CoSb2S2O4F12 (P-1): calculated and measured properties

### Volume
| source | value | notes |
|---|---|---|
| r²SCAN+U+rVV10 | 14.57 Å³/atom | calculated |
| experiment | 15.64 Å³/atom | diffraction |